DFT results

PW91 run on rhombohedral Fe₂BiScO₆ (space group R3) finished: electronic density of states at the Fermi level N(E_F) = 0.596 states/eV per atom, spin polarization near the Fermi level = -100 %, highest spin moment of any atom = 3.579 Bohr magnetons
PBE run on NbTa3P4 (space group Pm), -1.2% uniaxial strain along [100] finished: lattice constant a = 5.972 angstrom, lattice constant b = 3.359 angstrom, unit cell dimension c = 6.465 angstrom, D_calc = 9.726 g cm⁻³, mean nearest-neighbour distance = 2.495 angstrom, shortest center-to-vertex distance in the Nb coordination polyhedron = 2.496 angstrom
PBE+SOC run on monoclinic Ni₂BaAs₂ (space group C2/m), +0.8% biaxial strain in the (001) plane finished: density of states within about 0.2 eV of the Fermi energy = 0.701 states/eV per atom
r2SCAN run on cubic CsPbF3 (space group Pm-3m), -2% biaxial strain in the (001) plane finished: volume = 21.5 Å³ per atom; vs observed: unstrained CsPbF3 (Pm-3m): volume = 21.77 Å³/atom (diffraction)
PBE+rVV10L run on WVS₂Se₂, sheet, on the lattice of NbWS2Se2 finished: work function φ = 5.61 eV
PBE+U run on tetragonal VFeLa₂O₆ (space group P4/mmm) finished: density of states within about 0.2 eV of the Fermi energy = 0.168 states/eV per atom, spin polarization near the Fermi level = 50.57 %, highest spin moment of any atom = 4.364 Bohr magnetons
LDA run on HfZrO4 (space group P-4m2), -0.75% biaxial strain in the (001) plane (remark: without LO-TO splitting) finished: ω_max(Γ) = 683 cm^-1
PET-OMat-S (machine-learned potential) run on cubic iron monosilicide (space group P2₁3), on the lattice of OsSi finished: lowest zone-centre optic mode frequency (negative when imaginary) = 152.7 cm^-1
PBE run on trigonal ordered AlP₀.₅As₀.₅ (space group P3m1), +2% biaxial strain in the (0001) plane finished: lattice constant a = 4.043 angstrom, unit cell dimension c = 6.455 angstrom, D_calc = 2.905 g cm⁻³, mean nearest-neighbour distance = 2.430 angstrom, shortest center-to-vertex distance in the As coordination polyhedron = 2.481 angstrom, longest As–X distance (X = first-shell neighbor) = 2.491 angstrom
r2SCAN run on ordered GaSe₀.₂₅S₀.₇₅, sheet, +0.8% uniaxial strain in its plane, at right angles to a shortest lattice vector finished: average electron effective mass = 0.21 m_0
SevenNet-0 (machine-learned potential) run on monoclinic ordered SnGe₀.₅Si₁.₅N₄ (space group Pm), +2.4% uniaxial strain along [001] finished: strain energy per atom = 3.366 meV atom⁻¹, uniaxial tensile stress (negative in compression) = 3.677 GPa
PBEsol+U run on orthorhombic ordered Zr₀.₂₅Ti₀.₇₅O₂ (space group C222) (remark: doubtful) finished: hole conductivity effective mass (directional harmonic mean) = 2.621 m_0
SCAN run on orthorhombic HfTaTi₂Si₄ (space group Pmmm) finished: density of states within about 0.2 eV of the Fermi energy = 0.501 states/eV per atom
PBE run on orthorhombic In₂Ga₂Sr (space group Imm2) finished: density of states within about 0.2 eV of the Fermi energy = 0.308 states/eV per atom
r2SCAN run on rhombohedral GeSi₂N₄ (space group R3m), at 8 GPa finished: hole conductivity effective mass (directional harmonic mean) = 0.840 m_0
LAK run on monoclinic SnCdGe₂O₇ (space group C2), +2% uniaxial strain along [100], other dimensions held finished: hole conductivity effective mass (directional harmonic mean) = 2.538 m_0
LDA run on GeSb2S2Te2 (space group R3m), at 6 GPa finished: volume = 22.7 Å³ per atom
PBE+D3(BJ) run on NiBr2 (space group R-3m), +2.4% biaxial strain in the (0001) plane finished: lowest zone-centre optic mode frequency (negative when imaginary) = 101.5 cm^-1
MACE-MPA-0+D3(BJ) (machine-learned potential) run on MgCdSn2O4 (space group Pm) finished: E_form = -1.63 eV atom⁻¹
PET-OMat-S (machine-learned potential) run on Al6N5P (space group P3m1) finished: volume = 11.9 Å³ per atom
SevenNet-l3i5 (machine-learned potential) run on cubic Ti₂Ni (space group Fm-3m) finished: volume = 16.5 Å³ per atom; vs observed: Ti2Ni (Fd-3m): volume = 15.11 Å³/atom (diffraction)
EAM (force field) run on monoclinic Ni₅PdPt₃Fe₃ (space group Pm), +1.5% uniaxial strain along [100] finished: volume = 12.2 Å³ per atom
GFN1-xTB (tight binding) run on B2NP (space group P3m1), +0.5% uniaxial strain along [1-100] finished: lowest zone-centre optic mode frequency (negative when imaginary) = 266.8 cm^-1
WC run on marcasite-type iron diselenide, +2% biaxial strain in the (010) plane, other dimensions held finished: lowest zone-centre optic mode frequency (negative when imaginary) = 145.4 cm^-1
LAK run on orthorhombic AlB₂N₃ (space group Fmm2) finished: hole conductivity effective mass (directional harmonic mean) = 1.127 m_0
PET-OMat-S (machine-learned potential) run on cubic barium titanate (space group Pm-3m) finished: energy per atom referenced to the R3m structure = 15.35 meV atom⁻¹
SevenNet-0 (machine-learned potential) run on trigonal NbSiC₂ (space group P3m1) (remark: without LO-TO splitting) finished: ω_max(Γ) = 800 cm^-1
LDA run on cubic nickel disilicide (space group Fm-3m), +3% uniaxial strain along [001], other dimensions held finished: lowest zone-centre optic mode frequency (negative when imaginary) = 293.7 cm^-1
LDA run on Li2ZrTeO6 (space group R3) finished: computed E_g (direct) = 3.404 eV
vdW-DF-C09 run on trigonal InGa₂SbAs₂ (space group P3m1) finished: Hill-averaged shear modulus G_H = 28.01 GPa, VRH-averaged elastic modulus E = 71.38 GPa, elastic stiffness constant C11 = 92.92 GPa, elastic stiffness constant C12 = 32.66 GPa, elastic stiffness constant C13 = 28.46 GPa, elastic stiffness constant C33 = 109.7 GPa
SevenNet-0 (machine-learned potential) run on rhombohedral zinc metasilicate (space group R32), +2.4% uniaxial strain along [0001] finished: volume = 9.3 Å³ per atom; vs observed: unstrained ZnSiO3 (C2/c): volume = 11.05 Å³/atom (diffraction)
TPSS run on InS, sheet, -0.75% uniaxial strain in its plane, at right angles to a shortest lattice vector finished: electron affinity = 4.27 eV